We ran DFT (r2SCAN) on rhombohedral Al<sub>2</sub>Te<sub>3</sub> (aluminum telluride) (R3) and found that its theoretical largest energy gap near the Fermi level is 1.087 eV and its theoretical occupied-unoccupied gap is 1.087 eV. In experiments on Al2Te3 (phase not stated), the band gap is 2.5 eV.

When neutral antisite In on the Ga sublattice (site 2 of 4) in trigonal InGa<sub>4</sub>AlN<sub>6</sub> (indium gallium aluminum nitride) (P3m1) (cell size N<sub>atoms</sub> = 36) is calculated with HSE06@PBE, the theoretical largest energy gap near the Fermi level is 1.831 eV and the theoretical occupied-unoccupied gap is 1.831 eV.

When trigonal WCrS<sub>2</sub>Se<sub>2</sub> (P3m1) ((0001) biaxial strain, ε<sub>∥</sub> = -2%) is calculated with hybrid DFT (HSE06), the theoretical largest energy gap near the Fermi level is 0.857 eV and the theoretical occupied-unoccupied gap is 0.857 eV.

When cubic NaSbO<sub>3</sub> (Fd-3m) is calculated with DFT (PBE), the theoretical largest energy gap near the Fermi level is 1.444 eV and the theoretical occupied-unoccupied gap is 1.444 eV. Experiment gives NaSbO3 (ilmenite, R-3) a band gap of 3.6 eV.

When cubic ordered Sn<sub>0.75</sub>Si<sub>0.25</sub>C (P-43m) is calculated with hybrid DFT (HSE06), the theoretical largest energy gap near the Fermi level is 2.388 eV and the theoretical occupied-unoccupied gap is 2.388 eV.

We ran vdW-DF-cx on a neutral vacancy on the O sublattice (site 1 of 4) in monoclinic CdZnW<sub>2</sub>O<sub>8</sub> (cadmium zinc tungsten oxide) (P2) (cell size N<sub>atoms</sub> = 24) and found that its theoretical largest energy gap near the Fermi level is 1.408 eV and its theoretical occupied-unoccupied gap is 1.408 eV.

When a C dopant on a N site in a sheet of BN (1 out of 16) is calculated with hybrid DFT (HSE06), the theoretical largest energy gap near the Fermi level is 3.020 eV, the theoretical occupied-unoccupied gap is 2.303 eV, the net magnetic moment of the simulation cell (spin only) is 1 μ_B and the maximum local spin moment is 0.252 μ_B.

When a Cl dopant on an O site in cubic BaSnO<sub>3</sub> (1 out of 24) is calculated with DFT (PBE), the theoretical largest energy gap near the Fermi level is 0.270 eV and the theoretical occupied-unoccupied gap is 0.000 eV. In experiments on undoped BaSnO3 (perovskite, Pm-3m), the band gap is 3.1 eV.

We ran hybrid DFT (HSE06) on monoclinic ordered AlP<sub>0.2</sub>As<sub>0.8</sub> (Cm) and found that its theoretical largest energy gap near the Fermi level is 2.109 eV and its theoretical occupied-unoccupied gap is 2.109 eV.

We ran HSE06+D3(BJ)-ATM on a neutral vacancy on the O sublattice (site 3 of 7) in rhombohedral Mg<sub>2</sub>Zn<sub>5</sub>O<sub>7</sub> (magnesium zinc oxide) (R3m) (cell size N<sub>atoms</sub> = 42) and found that its theoretical largest energy gap near the Fermi level is 2.459 eV and its theoretical occupied-unoccupied gap is 2.459 eV.

We ran hybrid DFT (HSE06) on a Ge dopant on an As site (site 2 of 6) in monoclinic GaAl<sub>5</sub>As<sub>6</sub> (gallium aluminum arsenide) (Cm) (1 out of 18) and found that its theoretical largest energy gap near the Fermi level is 1.356 eV, its theoretical occupied-unoccupied gap is 0.000 eV and its maximum local spin moment is 0.132 μ_B.

We ran PBEsol0 on Sb substituting for Te (site 4 of 5) in W2Mo2Te5SSe2 (Cm) (1 in 10) and found that its theoretical largest energy gap near the Fermi level is 0.587 eV and its theoretical occupied-unoccupied gap is 0.000 eV.

When Sn5S4Se6 (P-3m1) is calculated with r2SCAN+rVV10, the theoretical largest energy gap near the Fermi level is 0.709 eV and the theoretical occupied-unoccupied gap is 0.709 eV. In experiments on SnS0.8Se1.2 (alloy, P-3m1), the optical gap is 1.53 eV (300 K, piezoreflectance).

We ran DFT (r2SCAN) on an In dopant on a Si site (site 6 of 6) in triclinic ordered Si<sub>0.5</sub>Ge<sub>0.5</sub> (P1) (1 out of 24) and found that its theoretical largest energy gap near the Fermi level is 0.501 eV and its theoretical occupied-unoccupied gap is 0.000 eV. When Si0.5Ge0.5 (alloy, amorphous) is measured, the optical gap is 1.43 eV (film, hydrogenated a-Si,Ge:H, about 50 at.% Ge, magnetron sputtered, Tauc plot).

We ran DFT (PBE) on a N dopant on a P site in tetragonal Al<sub>4</sub>PAs<sub>2</sub>Sb (P-42m) (1 out of 8) and found that its theoretical largest energy gap near the Fermi level is 0.421 eV and its theoretical occupied-unoccupied gap is 0.421 eV.

We ran DFT (PBE) on a Ge dopant on a Si site in wurtzite-derived ZnSiN<sub>2</sub> (1 out of 8) and found that its theoretical largest energy gap near the Fermi level is 3.047 eV and its theoretical occupied-unoccupied gap is 3.047 eV.

When trigonal GeSi<sub>5</sub> (P3m1) is calculated with PBE+D2, the theoretical largest energy gap near the Fermi level is 0.505 eV and the theoretical occupied-unoccupied gap is 0.505 eV.

We ran PBE+D3 on rhombohedral NaLuS<sub>2</sub> (sodium lutetium sulfide) (R-3m) and found that its theoretical largest energy gap near the Fermi level is 2.282 eV and its theoretical occupied-unoccupied gap is 2.282 eV.

When the neutral Zn self-interstitial in monoclinic MgZn<sub>5</sub>O<sub>6</sub> (magnesium zinc oxide) (Cm) (cell size N<sub>atoms</sub> = 24) is calculated with HSE06@PBE, the theoretical largest energy gap near the Fermi level is 1.675 eV and the theoretical occupied-unoccupied gap is 0.992 eV.

When WSeTe (P63mc) (under -1.5% of biaxial strain in the (0001) plane) is calculated with hybrid DFT (HSE06), the theoretical largest energy gap near the Fermi level is 1.152 eV and the theoretical occupied-unoccupied gap is 1.152 eV.

When a neutral F vacancy in perovskite KMgF3 (Pm-3m) (40-atom cell) is calculated with mBJ (remark: doubtful), the theoretical largest energy gap near the Fermi level is 6.325 eV.

We ran PBE0@PBE on S substituting for Se (6-fold site) in a sheet of Sb4Se3Te3 (1 in 6) and found that its theoretical largest energy gap near the Fermi level is 1.545 eV and its theoretical occupied-unoccupied gap is 1.545 eV.

When Sb substituting for Se (site 1 of 2) in KNaLi2Se2 (P4mm) (1 in 8) is calculated with PBEsol0, the theoretical largest energy gap near the Fermi level is 1.403 eV, the theoretical occupied-unoccupied gap is 0.000 eV, the net magnetic moment of the simulation cell (spin only) is 1 μ_B and the maximum local spin moment is 0.336 μ_B.

We ran HSE06@PBE on a neutral vacancy on the S sublattice in a sheet of ordered GaSe<sub>0.75</sub>S<sub>0.25</sub> (cell size N<sub>atoms</sub> = 32) and found that its theoretical largest energy gap near the Fermi level is 1.591 eV and its theoretical occupied-unoccupied gap is 1.591 eV.

We ran DFT (PBEsol) on a sheet of Sb2SeTe2 and found that its theoretical largest energy gap near the Fermi level is 0.790 eV and its theoretical occupied-unoccupied gap is 0.790 eV.

When tetragonal ordered MgS<sub>0.8</sub>Se<sub>0.2</sub> (I-4m2) is calculated with PBE0, the theoretical largest energy gap near the Fermi level is 4.699 eV and the theoretical occupied-unoccupied gap is 4.699 eV.

We ran DFT (r2SCAN) on tetragonal KInTe<sub>2</sub> (potassium indium telluride) (I4/mcm) and found that its theoretical largest energy gap near the Fermi level is 1.287 eV and its theoretical occupied-unoccupied gap is 1.287 eV.

We ran HSE06@PBE on Mg2CdO3 (I4/mmm) and found that its theoretical largest energy gap near the Fermi level is 2.664 eV and its theoretical occupied-unoccupied gap is 2.664 eV.

We ran PBE+D3(BJ) on orthorhombic CrO<sub>3</sub> (chromium oxide) (Ama2) and found that its theoretical largest energy gap near the Fermi level is 1.931 eV and its theoretical occupied-unoccupied gap is 1.931 eV. Measurements on it find an optical gap of 2.0 eV (crystalline).

When a neutral vacancy on the Te sublattice (site 3 of 4) in trigonal WMoSe<sub>2</sub>Te<sub>2</sub> (P3m1) (cell size N<sub>atoms</sub> = 36) is calculated with HSE06@PBE, the theoretical largest energy gap near the Fermi level is 0.566 eV and the theoretical occupied-unoccupied gap is 0.566 eV.

When a neutral vacancy on the Ge sublattice (site 1 of 3) in monoclinic ordered Sn<sub>0.25</sub>Ge<sub>0.75</sub>O<sub>2</sub> (P2) (cell size N<sub>atoms</sub> = 24) is calculated with HSE06@PBE, the theoretical largest energy gap near the Fermi level is 1.568 eV, the theoretical occupied-unoccupied gap is 1.550 eV, the net magnetic moment of the simulation cell (spin only) is 4 μ_B and the maximum local spin moment is 0.399 μ_B.

When argutite (GeO<sub>2</sub>) is calculated with PBE0@PBE, the theoretical largest energy gap near the Fermi level is 4.318 eV and the theoretical occupied-unoccupied gap is 4.318 eV. In the lab, it shows an optical gap of 5.35 eV (rutile, direct-allowed transition).